Sr2(VO)3(SeO3)5 (Pnma)
functional: HSE06+D3
E_f: -1.79 eV atom⁻¹

MoF5 (C2/m)
functional: BEEF-vdW, with its ensemble's spread
E_f: -2.57 eV atom⁻¹
experiment: formation enthalpy = -1387 kJ/mol (alkaline hydrolysis calorimetry)

D022 TaPd3 (I4/mmm, no. 139)
functional: revPBE
E_f: -0.47 eV atom⁻¹
experiment: formation enthalpy = -144.4 kJ/mol (direct synthesis calorimetry at 1473 K)

MnSiO3 (manganese(II) metasilicate) (P21/c, no. 14)
functional: B3LYP
E_f: -2.66 eV atom⁻¹
experiment: MnSiO3 (rhodonite, P-1): formation enthalpy = -1265 kJ/mol (298 K)

KNbO3 (potassium metaniobate) (Pm-3m, no. 221)
functional: LAK
E_f: -2.82 eV atom⁻¹
experiment: KNbO3 (orthorhombic perovskite, Amm2): formation enthalpy = -1336 kJ/mol (powder, 298 K, oxide melt solution calorimetry with thermochemical cycle)

AgPd(IO3)3 (P-1, no. 2)
functional: r2SCAN+rVV10, corrected for spin-orbit coupling
E_f: -0.34 eV atom⁻¹

rutile ZnF2 (P42/mnm), on the r2SCAN structure
functional: RPA
E_f: -2.57 eV atom⁻¹
experiment: formation enthalpy = -764 kJ/mol (tetragonal)

RbBa2P5O15 (Pc)
functional: revTPSS
E_f: -2.48 eV atom⁻¹

delafossite LaCuO2
functional: revPBE+D3
E_f: -2.16 eV atom⁻¹

atokite (Pd3Sn)
functional: revPBE
E_f: -0.49 eV atom⁻¹

InVO4 (indium orthovanadate) (Cmcm, no. 63)
functional: optB88-vdW
E_f: -2.25 eV atom⁻¹

ZrPd (Cmcm)
functional: r2SCAN+D3
E_f: -0.67 eV atom⁻¹
experiment: ZrPd (Cm): formation enthalpy = -122.6 kJ/mol (high-temperature mixing calorimetry at 1400 K)

CoCO3 (R-3c)
functional: rev-vdW-DF2
E_f: -1.19 eV atom⁻¹
experiment: formation enthalpy = -1.478 eV/atom (298 K)

BiMn2O5 (Pbam, no. 55)
functional: DFT (PBE)
E_f: -1.59 eV atom⁻¹

NaCl-type thorium nitride
functional: DFT (PBEsol)
E_f: -1.68 eV atom⁻¹
experiment: formation enthalpy = -391.2 kJ/mol, or -2.027 eV/atom (298.15 K, National Bureau of Standards selected value)

cubic spinel trigermanium tetranitride
functional: AM05
E_f: -0.03 eV atom⁻¹
experiment: Ge3N4 (phase not stated): formation enthalpy = -15.7 kcal/mol (298 K)